Q: What does DFT-PBE give for Gd4GaSbS9 (No. 41)?
A: The volume is 23 Å³/atom.
As measured, it has a volume of 22.16 Å³/atom (293 K, diffraction).

Task: estimate the DFT-PBE result for Cs2HgCl4 (caesium tetrachloromercurate) (No. 62).
Answer: volume 40 Å³/atom
Experimentally, it has a volume of 35.76 Å³/atom (295 K, diffraction).

Q: What does MS2 give for cubic Laves phase LuFe2?
A: The volume is 15 Å³/atom.

Q: What does r2SCAN+D3 give for TmIn3 (No. 221)?
A: The volume is 23 Å³/atom.
In the lab, it shows a volume of 23.72 Å³/atom (diffraction).

Q: What does optB86b-vdW give for chalcopyrite copper indium ditelluride?
A: The volume is 31 Å³/atom.
As measured, it has a volume of 29.33 Å³/atom (diffraction).

Task: estimate the BLYP result for A15 trimolybdenum silicide.
Answer: volume 15 Å³/atom
Experimentally, it has a volume of 14.61 Å³/atom (diffraction).

Q: What does MS2 give for CrAs (Pnma)?
A: The volume is 16 Å³/atom.
As measured, CrAs (Pnma) has a volume of 15.57 Å³/atom (diffraction).

Q: What does BLYP give for orthorhombic vanadium hemicarbide?
A: The volume is 11 Å³/atom.
Measurements on it find a volume of 10.99 Å³/atom (diffraction).

Task: estimate the DFT-r2SCAN result for spinel Er2CdS4.
Answer: volume 25 Å³/atom
When Er2CdS4 (Fd-3m) is measured, the volume is 24.42 Å³/atom (diffraction).

Q: What does revPBE give for β-cadmium diphosphide (No. 96)?
A: The volume is 25 Å³/atom.
As measured, it has a volume of 23.04 Å³/atom (diffraction).

Task: estimate the r2SCAN+D4 result for Bi2MnTe4 (manganese bismuth telluride) (No. 166).
Answer: volume 32 Å³/atom
Measurements on it find a volume of 31.69 Å³/atom (diffraction).

Q: What does r2SCAN0 give for CsTmCdTe3 (No. 63)?
A: The volume is 37 Å³/atom.
In experiments on it, the volume is 36.54 Å³/atom (293 K, diffraction).

Task: estimate the RPBE result for B19 TiPd.
Answer: volume 16 Å³/atom
Experimentally, TiPd (Pm-3m) has a volume of 16.08 Å³/atom (diffraction).

Q: What does MS2 give for Zr2InC MAX phase (P63/mmc)?
A: The volume is 18 Å³/atom.

Task: estimate the DFT-r2SCAN result for Heusler Pd2TiIn.
Answer: volume 16 Å³/atom

Q: What does DFT-r2SCAN give for CsYZnSe3 (Cmcm)?
A: The volume is 31 Å³/atom.
Measurements on CsYZnSe3 (Cmcm) find a volume of 29.82 Å³/atom (153 K, diffraction).